First-principles data

Task: estimate the DFT-PBE result for a film, in (001) orientation, of CdO (cadmium oxide) (thickness ~7 Å, Mg replacing the outermost Cd atoms).
Answer: ionization energy 4.66 eV

Q: What does DFT-PBE give for the (010) surface plane of MgZn2O3 (Imm2, No. 44) (4.9 Å thin film)?
A: The ionization energy is 5.86 eV.

Task: estimate the rev-vdW-DF2 result for a sheet of B2CSe (R3m) (4 layers) (remark: doubtful).
Answer: ionization energy 3.88 eV

Q: What does DFT (LDA) give for the (11-20) surface plane of ordered InAs0.5P0.5 (P3m1, No. 156) (4.2 Å thin film)?
A: The ionization energy is 5.57 eV.

Q: What does revPBE+D3 give for the (110) surface plane of NaH (sodium hydride) (Fm-3m, No. 225) (5.1 Å thin film)?
A: The ionization energy is 4.00 eV.

Q: What does DFT (LDA) give for a nanosheet of MoSeTe (R3m, No. 160) (3 monolayers) (remark: doubtful)?
A: The ionization energy is 3.72 eV.

Task: estimate the HSE06@PBE result for the (11-20) surface plane of ordered Al0.5Ga0.5N (P3m1, No. 156) (7.9 Å thin film).
Answer: ionization energy 6.56 eV

Task: estimate the DFT-PBE result for the (11-20) surface plane of ordered Ga0.5Al0.5Sb (R3m, No. 160) (6.6 Å thin film).
Answer: ionization energy 4.75 eV

Q: What does PW91 give for the (100) surface plane of Sr2HfRuO6 (I4/m, No. 87) (5.6 Å thin film)?
A: The ionization energy is 3.81 eV.

Q: What does DFT-PBEsol give for the (010) surface of AgBi2S3Br (P21/m) (10.0 Å film)?
A: The ionization energy is 5.28 eV.

In the lab, ZnSe (phase not stated) shows an ionisation energy of 6.82 eV (photothreshold).
Q: What does PBE+D3(BJ) give for a nanosheet of ZnSe (zinc selenide) (P4/nmm, No. 129) (1L)?
A: The ionization energy is 5.90 eV.

Q: What does DFT (LDA) give for the (100) surface of ZrO2 (P42/nmc) (3.6 Å film)?
A: The ionization energy is 6.44 eV.

Q: What does HSE06@PBE give for the (001) surface plane of sodium sulfate (V) (9.4 Å thin film)?
A: The ionization energy is 8.33 eV.

Task: estimate the HSE06@PBE result for the (11-20) surface of PbSiC2 (P63mc) (6.8 Å film).
Answer: ionization energy 4.02 eV

Measurements on CdSe (P63mc) find an ionisation energy of 6.62 eV (photoemission).
Task: estimate the DFT-r2SCAN result for the (10-10) surface of wurtzite CdSe (P63mc) (3.8 Å film).
Answer: ionization energy 5.82 eV

Measurements on Sn3N4 (Fd-3m) find an ionisation energy of 5.9 eV (film).
Task: estimate the DFT-r2SCAN result for the (0001) surface plane of beta-tin nitride (P63/m, No. 176) (6.9 Å thin film).
Answer: ionization energy 6.06 eV